First-principles data

Crystal; Symmetry; System; Method; Remark; Result; lab value
zinc-blende GaN; F-43m; at 4 GPa; DFT (PBEsol); without LO-TO splitting; top zone-centre optical mode 550 cm^-1; GaN (F-43m) at ambient pressure: highest zone-centre phonon = 552 cm⁻¹
rhombohedral Sc4Y2O9 (scandium yttrium oxide); No. 146; -; DFT (PBEsol); -; formation energy -3.55 eV per atom; -